Cd8SeS3Te4 (space group Pm), at 1 GPa by HSE12s => computed E_g (direct) 0.932 eV
In4B3P7 (space group #44), under 3 GPa by WC => computed E_g (direct) 0.338 eV
Ga2Al3BN6 (space group #146) by SCAN+rVV10 => computed E_g (direct) 3.739 eV
GeSiO3 (space group #13) by DD-RSH-CAM => computed E_g (direct) 5.677 eV
LaNbO4 (space group #141) by DD-r2SCANH => computed E_g (direct) 7.013 eV; vs expt.: LaNbO4 (C2/c): optical gap = 4.35 eV (from a fit that allows for excitons, at an unstated temperature, by diffuse reflectance, on a powder)
As4Te3S3 (space group #8), +2.4% biaxial strain in (001), no Poisson relaxation by DFT (LDA) => computed E_g (direct) 0.729 eV
C11H7N (space group #4), biaxially strained by +0.75% in the (001) plane by r2SCAN50 => computed E_g (direct) 5.796 eV
tetragonal zircon BiVO4 (space group #141), biaxially strained by +0.8% in the (100) plane by DFT-HSE06 => computed E_g (direct) 3.902 eV, elastic strain energy 1.750 meV atom⁻¹, mean in-plane stress σ_∥ (positive = tensile) 2.187 GPa
Ga5AlP2Sb4 (space group C2) by B1WC => computed E_g (direct) 1.237 eV
Bi3SbS3 (space group #11), biaxially strained by +2% in the (100) plane by DFT-HSE06 => computed E_g (direct) 0.967 eV
RbMnSb (space group P4/nmm) by rev-vdW-DF2 => computed E_g (direct) 0.679 eV
α-Mg2C3 by r2SCANh => computed E_g (direct) 3.577 eV
In4SiS4 (space group #9), uniaxial strain ∥ [010]: -1% by GW (G₀W₀@PBEsol) => computed E_g (direct) 0.895 eV
Na2UF8 (space group #139) by DFT-r2SCAN => computed E_g (direct) 3.209 eV
Zn3P2O8 (space group #2), uniaxial strain ∥ [010]: -1.5% by r2SCAN+D4 => computed E_g (direct) 4.294 eV
C6H6IP (space group #11) by HSE03 => computed E_g (direct) 3.644 eV
C4H10N2O4 (space group #19) by rVV10 => computed E_g (direct) 4.733 eV; vs expt.: optical gap = 5.1 eV (single crystal, UV-vis absorbance and diffuse reflectance edge)
RbZnAuTe2 (space group #67), biaxially strained by +2.4% in the (010) plane by r2SCANh => computed E_g (direct) 2.554 eV
BaTiO3 (space group #11) by vdW-DF-cx => computed E_g (direct) 3.842 eV; vs expt.: BaTiO3 (tetragonal, P4mm): smallest direct gap = 3.13 eV (single crystal, 298 K, from k^2 extrapolation, optical absorption edge)
ZrTiS4 (space group #10), biaxially strained by +1.5% in the (100) plane by M08-SO => computed E_g (direct) 3.904 eV
rhombohedral BiAlO3 by evGW0@PBEsol => computed E_g (direct) 4.082 eV
HgZn3SSe3 (space group Cm), +2.4% biaxial strain in the (001) plane, other dimensions held by DFT-HSE06 => computed E_g (direct) 1.464 eV
Rb3KCd2Pb2 (space group #6) by HSEsol => computed E_g (direct) 0.666 eV
Cd4ScAlO7 (space group #194) by DFT-HSE06 => computed E_g (direct) 1.938 eV